Calculated properties

Q: What does r2SCAN+rVV10 give for PbCuAsO4 (#2)?
A: The atomic volume is 14.7 Å3/atom.

Q: What does HSEsol give for TiO(SO4) (Pnma)?
A: The atomic volume is 13.4 Å3/atom.
Measurements on it find a volume of 12.95 Å³/atom (298 K, diffraction).

Task: estimate the r2SCAN result for V6CoRh (#200).
Answer: atomic volume 12.9 Å3/atom

Q: What does HSE06 give for SrSn(PO4)2 (#15)?
A: The atomic volume is 13.5 Å3/atom.
When SrSn(PO4)2 (C2/c) is measured, the volume is 13.23 Å³/atom (293 K, diffraction).

Task: estimate the r2SCAN+rVV10 result for copper bismuthate (#130).
Answer: atomic volume 14.7 Å3/atom
Experiment gives it a volume of 15.04 Å³/atom (diffraction).

Task: estimate the r2SCAN result for RaGe7N10 (Pc).
Answer: atomic volume 13.9 Å3/atom

Task: estimate the optB86b-vdW result for Zr2Se3S3 (Pm).
Answer: atomic volume 22.8 Å3/atom

Task: estimate the HSE06 result for Hf2ZrGeO8 (#121).
Answer: atomic volume 10.8 Å3/atom

Q: What does r2SCAN+rVV10 give for Rh2Se9Cl6 (#88)?
A: The atomic volume is 25.8 Å3/atom.
Experiment gives Rh2Se9Cl6 (I41/a) a volume of 25.97 Å³/atom (297 K, diffraction).

Q: What does HSE06 give for Ca7SnV8O16 (C2)?
A: The atomic volume is 11.7 Å3/atom.

Q: What does r2SCAN+rVV10 give for V2Pd5Pt5 (#12)?
A: The atomic volume is 14.6 Å3/atom.

Q: What does r2SCAN give for Al4SnC4 (P63mc)?
A: The atomic volume is 12.5 Å3/atom.